- Au<sub>2</sub>CuAsTe<sub>4</sub> in I-42m, tetragonal: r2SCAN (remark: doubtful: two programs disagree under PBEsol) density 7.386 g/cm³
- BiInCl<sub>6</sub> in P312, trigonal: rVV10 elastic constant C13 3.78 GPa, elastic constant C33 19.63 GPa, elastic constant C44 3.11 GPa, Poisson's ratio (Hill average) 0.316
- LaRbO<sub>2</sub> in R-3m, rhombohedral: r2SCAN theoretical band gap 3.82 eV
- In<sub>3</sub>AlP<sub>4</sub> in Cm, monoclinic: B3LYP theoretical band gap 2.23 eV; vs expt.: In3AlP4 (alloy, P63mc): band gap 2.05 eV (nanostructure, 300 K, cathodoluminescence)